intermetallic Hf5MoFe4 (P4/mmm, tetragonal), (110) surface plane, 4.4 Å film by r²SCAN+rVV10 -> computed band gap 0.0 eV
In3Se4 (indium selenide) (C2/m, monoclinic) by r²SCAN-L -> computed band gap 0.0 eV [lab value: In3Se4 (phase not stated): optical gap 0.55 eV (approximate, self-doped n-type)]
ScSbSeTe2 (C2/m, monoclinic), atomically thin sheet, 2 layers by r²SCAN+D3(BJ)+SOC -> computed band gap 1.0 eV
Co6Ga5Al (Cmmm), (010) surface, 12.0 Å film by r2SCAN meta-GGA -> computed band gap 0.0 eV
LaTaN2O (Pbcm, orthorhombic) by vdW-DF -> computed band gap 1.4 eV [lab value: LaTaN2O (C2/m): band gap 1.99 eV (powder, diffuse reflectance)]
Bi3InTe6 (bismuth indium telluride) (Cmc21, orthorhombic), (110) surface plane, 9.6 Å film by HISS -> computed band gap 1.6 eV
MgCdZnTe3 (magnesium cadmium zinc telluride), (010)-oriented film, about 9 Å thick (on the ordered crystal's own axes) by HISS -> computed band gap 3.2 eV
InAl4N4Sb (I-4, tetragonal) by mBEEF -> computed band gap 1.4 eV
CsK2Au2, (100) film, about 10 Å thick (on the ordered crystal's own axes) by r2SCAN meta-GGA -> computed band gap 0.0 eV
BaLaSi2 (barium lanthanum silicide) (Cmcm, orthorhombic), (100) surface plane, 9.1 Å film by DFT (PBEsol) -> computed band gap 0.0 eV
Sn3Ge2Se10 (C2/m, monoclinic), atomically thin sheet, 2 layers by HSE06+D3(BJ) -> computed band gap 0.9 eV
intermetallic Ag5In4 (P-1, triclinic), (001) surface plane, 8.8 Å film by optPBE-vdW -> computed band gap 0.0 eV
CsSnSe3 (cesium tin selenide) (P-1, triclinic) by DFT (PBEsol) -> computed band gap 1.1 eV
Pb3S2Se (Immm, orthorhombic), (100) surface plane, 4.2 Å film by optPBE-vdW -> computed band gap 1.6 eV
YCuBi2 (P4/nmm), (100) surface, 6.7 Å film by HSE06 hybrid DFT -> computed band gap 0.0 eV
intermetallic Ni2AgCuAl6 (P3m1, trigonal), (11-20) surface plane, 6.2 Å film by DFT (PBEsol) -> computed band gap 0.0 eV
Y2CuAs2 (yttrium copper arsenide), (11-20)-oriented film, about 8 Å thick (on the ordered crystal's own axes), with Ag for the outermost Cu by DFT (PBEsol) -> computed band gap 0.0 eV
intermetallic CaPd4Ga2Al (R-3m, rhombohedral), (10-10) surface plane, 5.0 Å film by HSEsol -> computed band gap 0.0 eV
LiBaAlF6 (lithium barium aluminum fluoride) (P312, trigonal), (11-20) surface plane, 7.7 Å film by SCAN+rVV10 -> computed band gap 6.6 eV
Sr3Sn2GeF18 (Immm, orthorhombic) by mBEEF -> computed band gap 6.4 eV
Cd4HgS3Te2 (Cm) by HSE06 hybrid DFT -> computed band gap 1.0 eV
Sc2SbAsS6 (Pm) by HSE06+D3(BJ) -> computed band gap 1.0 eV
Ga4AlP3Sb2 (Cm, monoclinic), (010) surface plane, 8.1 Å film by DFT-LDA -> computed band gap 1.0 eV
Ba2CdAsP (Ima2, orthorhombic) by PBEsol+D3(BJ) -> computed band gap 0.9 eV